| formula | symmetry | method | static relative permittivity | expt. |
|---|---|---|---|---|
| Pr2O3 | Ia-3 | r2SCAN | 14.6 | Pr2O3 (phase not stated): static permittivity = 30 (approximate value, crystalline) |
| Pb2SmAl3O8 | Pn-3m, no. 224 | r2SCAN | 14.6 | - |
| cubic perovskite LaAlO3 | - | r2SCAN | 32.0 | LaAlO3 (phase not stated): static permittivity = 23.2 (substrate at microwave frequency) |
| Ca3SiO4Cl2 | P2_1/c, no. 14 | r2SCAN | 8.2 | - |
| CuV(PO4)2 | P2_1/m, no. 11 | r²SCAN and HSE06 | 9.7 | - |
| MnGa2TeSe3 | P1 | r²SCAN+rVV10 and PBEsol+U | 10.7 | - |
| thiospinel FeSc2S4 | - | r²SCAN+U and PBEsol+U | 17.2 | static permittivity = 10 (polycrystal, oscillator fit to far-infrared reflectivity scaled to THz data) |
| Ag2HgSiS4 | I-42m | r2SCAN | 13.2 | - |
| CoFeP4O12 | C2/c, no. 15 | r²SCAN+U and HSE06 | 6.0 | - |
| Lu2Si2O7 | P43212 | r2SCAN | 9.4 | - |
| h-TbInO3 | - | r2SCAN | 12.6 | - |
| SiSb | C2/m | r²SCAN and r²SCAN+rVV10 | 12.8 | - |
| CaCoP2O7 | P-1 | r²SCAN+U and HSE06 | 8.7 | - |
| In(NH3)(NH2)F2 | P2_1/c, no. 14 | r²SCAN and r²SCAN+rVV10 | 5.8 | - |
| AlSbO4 | Cmmm, no. 65 | r2SCAN | 10.4 | AlSbO4 (P42/mnm): static permittivity = 6.3 (ceramic, at 4 GHz) |
| ZnGeN2 | P2_1/c, no. 14 | r2SCAN | 9.7 | - |
| ScInSe2 | R-3m, no. 166 | r²SCAN and r²SCAN+rVV10 | 40.7 | - |
| Ca3Mo2Si3O12 | Ia-3d, no. 230 | PBEsol+U | 9.7 | - |
| Mg2AsN3 | Cmc2_1, no. 36 | r2SCAN | 8.7 | - |
| NiMnTeO6 | P4_2nm, no. 102 | r²SCAN+U and HSE06 | 13.5 | - |
| Sr2OI2 | Ibam, no. 72 | r²SCAN and r²SCAN+rVV10 | 9.2 | - |
| TlHgCl3 | Pnma, no. 62 | r²SCAN and r²SCAN+rVV10 | 16.7 | - |
| RbVF4·2H2O | C2/c, no. 15 | r²SCAN+U and HSE06 | 5.5 | - |
| CuMgVO4 | Cmcm, no. 63 | r2SCAN | 12.3 | - |